DFT results

Formula	Symmetry	Method	Remark	Highest optical phonon frequency at Γ [cm-1]	experiment
MgSiO3	R3c	r²SCAN	without LO-TO splitting	859	MgSiO3 (R-3): highest zone-centre phonon = 802 cm⁻¹ (powder, 293 K, Raman spectroscopy)
Cs2K2CdP2	R-3m	r²SCAN	without LO-TO splitting	345	-